Calculated properties

| compound | space group | case | observed | method | remark | result |
|---|---|---|---|---|---|---|
| MgCd₂SeTe₂ | Imm2, #44 | - | - | r2SCAN | - | ω_max(Γ) of the simulation cell 265.6 1/cm |
| Nb4Mo3Ni | Pmmm | - | - | PBEsol | - | density of electronic states g(E) within roughly 0.2 eV on either side of the Fermi level 0.933 states/eV per atom; polycrystalline shear modulus in the Voigt-Reuss-Hill approximation 75.31 GPa; modulus of elasticity (Hill average) 203.1 GPa; Poisson's ratio (Hill) 0.348; vL (polycrystal) 5.854 km/s; polycrystalline shear wave velocity 2.826 km/s |
| K₂SrSiO₄ | I4̄2m, #121 | - | - | MACE-MPA-0 (machine-learned potential) | without LO-TO splitting | maximum zone-center phonon frequency (no LO-TO splitting) 810 1/cm |
| Mg4SSeTe2 | R3m | - | - | AM05 | - | hole effective mass (harmonic mean over directions) 0.496 m₀ |
| Cu₂GaAlO₄ | I4̄, #82 | - | - | HSE06 | - | cell volume per atom 11.5 Å³ per atom |
| 27R-SiC | - | -3% axial strain in the [11̄00] direction | unstrained SiC (27-layer polytype, R3m): volume 10.34 Å³/atom (diffraction) | MACE-MPA-0 (machine-learned potential) | - | cell volume per atom 10.4 Å³ per atom |
| Hf₂SnS₄Se₂ | Cm, #8 | - | - | r²SCAN+rVV10+SOC | - | cell volume per atom 23.8 Å³ per atom |
| V₂WTi₂ | R3̄m, #166 | - | - | r2SCAN | - | computed VBM–CBM gap 0.00 eV |
| HgMg₂S₃ | Cm, #8 | - | - | GAM | - | cell volume per atom 24.5 Å³ per atom |
| Mo2Cr3Fe | R-3m | at 8 GPa | - | LDA | - | density of electronic states g(E) within roughly 0.2 eV on either side of the Fermi level 1.370 states/eV per atom |
| Cu₂InAlO₄ | C2/m, #12 | - | - | r²SCAN-L | doubtful | hole effective mass (harmonic mean over directions) 3.365 m₀ |
| rutile SnO₂ | - | +0.75% biaxial strain parallel to (100) | - | r2SCAN | - | energy relative to the unstrained structure 1.110 meV per atom; half-trace of the in-plane stress tensor (compression negative) 2.144 GPa |
| TiMoInC | P6̄m2, #187 | - | - | PBEsol | - | min. optical phonon freq. at Γ (imag. as negative) 67.87 1/cm; phonon resistivity ρph perpendicular to c at T = 300 K 31.23 μΩ·cm; phonon contribution to the c-axis resistivity at 300 K 64.89 μΩ·cm; electron-phonon mass enhancement parameter λ 0.302; electron mean free path (EMFP) at 300 K 5.208 nm |
| GeSi5C5Sn | P3m1 | at 5 GPa | - | MS2 | - | density of electronic states g(E) within roughly 0.4 eV on either side of the Fermi level 0.104 states/eV per atom |
| Ti₂Cu₃Ga | P4/mmm, #123 | - | - | rVV10 | - | spin polarization near the Fermi level 2.30 %; maximum atom-resolved spin moment 0.376 μB |
| RhZn₂Al | I4̄m2, #119 | - | - | HSE06 | - | min. optical phonon freq. at Γ (imag. as negative) 113.3 1/cm |
| InGa₆As₇ | R3m, #160 | - | - | PET-OMAD-S (machine-learned potential) | - | polycrystalline shear modulus in the Voigt-Reuss-Hill approximation 34.12 GPa; modulus of elasticity (Hill average) 86.19 GPa; second-order elastic constant C11 112.2 GPa; second-order elastic constant C12 37.11 GPa; second-order elastic constant C13 30.62 GPa; second-order elastic constant C33 125.1 GPa |
| KBa₂InBr₆ | R3, #146 | - | - | B1WC | - | computed Eg^dir 4.559 eV |
| CaMg5Sb4 | P-3m1 | - | - | rSCAN | - | enthalpy of formation -0.68 eV/atom |
| TaPd₂Pt | P4/mmm, #123 | - | - | r²SCAN+SOC | - | density of electronic states g(E) within roughly 0.2 eV on either side of the Fermi level 1.225 states/eV per atom |
| α-quartz SiO₂ | P3₂21, #154 | under 1.5 GPa | - | r2SCAN | - | relative volume change -3.542 % |
| GeSi7 | Pmm2 | - | - | HSE06 | - | computed Eg^dir 1.270 eV |
| Ti3Cu | Pm-3n | - | - | HSE06 | - | enthalpy of formation 0.01 eV/atom |
| MoNiSi₂ | Cm, #8 | - | - | HSE06 | - | density of electronic states g(E) within roughly 0.2 eV on either side of the Fermi level 0.338 states/eV per atom; mean magnitude of the group velocity on the Fermi surface 3.778 10⁵ m/s |